dipotassium disilicate in C2/c
functional: r2SCAN
mean atomic volume: 15 Å^3/atom
measured: K2Si2O5 (Cc): volume 15.15 Å³/atom (150 K, diffraction)

Rh2HgBi3 in Fmm2
functional: anisotropic Eliashberg theory in PBEsol
critical temperature within the anisotropic Migdal–Eliashberg formalism: 0.5 K